DFT results

monoclinic Al5P2As3(100) surface [C2], film 13.3 angstroms in thickness | DFT (r2SCAN) | electron affinity χ: 4.53 eV
cubic SrSnF6(001) surface [Fm-3m], film 4.4 angstroms in thickness | hybrid DFT (HSE06) | valence band maximum below the vacuum level: 10.29 eV
orthorhombic CsRbBr2F2 [Cmcm] | mBEEF (remark: doubtful: it includes the strain energy of another functional's geometry) | formation energy from the elements: -2.03 eV/atom
PdNi2Sn4 [C2/m], (110) surface, 11.6 Å film | HSE12s | work function φ: 4.51 eV
monoclinic V9Ir(100) surface [C2/m], film 6.0 angstroms in thickness | DFT (PBEsol) | density of electronic states g(E) within roughly 0.2 eV on either side of the Fermi level: 1.500 states/eV per atom | electron spin polarization in an energy window around EF: 6.91 % | highest spin moment of any atom: 0.560 μ_B
tetragonal TiMoCu(100) surface [P4/nmm], film 7.8 angstroms in thickness | DFT-LDA (remark: doubtful: it includes the strain energy of another functional's geometry) | surface energy per unit area: 2.94 J/m2
monoclinic LuSc3H4O4Se4 [Cm] | hybrid DFT (HSE06) | Lu–neighbour distance averaged over the 3 closest atoms: 2.305 Å | Sc–neighbour distance averaged over the 3 closest atoms: 2.209 Å
monoclinic SnGe3 [Cm] | MS-B86bl | density of electronic states g(E) within roughly 0.4 eV on either side of the Fermi level: 0.069 states/eV per atom
D024 TiPt3 [P63/mmc] | DFT (PBEsol) | V/N: 14.8 Å3/atom; vs expt.: TiPt3 (P-3m1): volume = 14.61 Å³/atom (diffraction)
CuH3NCl [I213], neutral Cl vacancy, 48-atom cell, from the pure elements | PBEsol+D3(BJ) (remark: doubtful: it includes the strain energy of another functional's geometry) | ΔEf: 4.22 eV
CaCd2TeO6 [R3] | SevenNet-0 (machine-learned potential) | V/N: 13.7 Å3/atom
Pd3NiSi4 [Pm] | TASK | density of electronic states g(E) within roughly 0.4 eV on either side of the Fermi level: 0.262 states/eV per atom